barium calcium fluoride (BaCa2F6) [P-3m1, trigonal], ordered P-3m1 structure with 17% unlike-atom pairs; PET-MAD-S 1.6+D3(BJ) (machine-learned potential); volume: 15.4 Å³/atom
gallium scandium oxide (GaScO3) [R-3c, rhombohedral]; PET-OMat-S (machine-learned potential); volume: 12.0 Å³/atom
tungsten triselenide (WSe3) [P2_1/c, monoclinic]; PBEsol; volume: 22.5 Å³/atom
calcium chromium bismuth oxide (Ca5Cr2BiO10) [I4/mmm, tetragonal]; PBE+U; volume: 13.2 Å³/atom
Mn2FePt3 [Cmmm]; LDA; volume: 13.1 Å³/atom
chalcopyrite cadmium silicon arsenide [I-42d, tetragonal], +4.5% biaxial strain parallel to (001); r2SCAN; volume: 24.6 Å³/atom
MgCd2Te3 [P63mc]; PET-OMAD-S+D3(BJ) (machine-learned potential); volume: 32.7 Å³/atom
orthorhombic nickel germanide [Pnma, orthorhombic]; PET-OMat-S (machine-learned potential); volume: 13.6 Å³/atom [measured: volume 13.40 Å³/atom (diffraction)]
CdZn2STe2 [Cm, monoclinic]; Stillinger-Weber (force field); volume: 26.9 Å³/atom
InB2N3 [Cmc2_1, orthorhombic], -0.75% biaxial strain parallel to (100); PBEsol; volume: 8.2 Å³/atom
pyrochlore La2Ti2O7 [Fd-3m], +1.5% uniaxial strain along [110]; CHGNet 0.3.0 (machine-learned potential); volume: 13.2 Å³/atom [measured: unstrained La2Ti2O7 (P21): volume 12.65 Å³/atom (diffraction)]
GeHf2N4 [P2_1/m, monoclinic]; PBE; volume: 14.9 Å³/atom
Al3PAs2 [P3m1], +1.2% biaxial strain in the (0001) plane; PET-OMAD-S (machine-learned potential); volume: 22.4 Å³/atom
zinc tin oxide (ZnSn5O6) [P4mm, tetragonal]; PBE+D3(BJ); volume: 17.3 Å³/atom
B2 TiRu, -1.6% biaxial strain parallel to (001); PBE; volume: 14.3 Å³/atom [measured: unstrained TiRu (Pm-3m): volume 14.42 Å³/atom (diffraction)]
In3As2Sb [I-4m2, tetragonal]; r2SCAN; volume: 30.7 Å³/atom